With r2SCAN, we obtain for the (001) surface of BeO [P42/mnm] (8.1 Å film) an ionization energy of 7.31 eV.
With HSE06, we obtain for the (110) surface of rock-salt SnSe [Fm-3m] (8.4 Å film) an ionization energy of 4.78 eV. As measured, SnSe (orthorhombic (GeS-type, Pnma)) has an ionisation energy of 4.92 eV ((100) face, XPS secondary cut-off).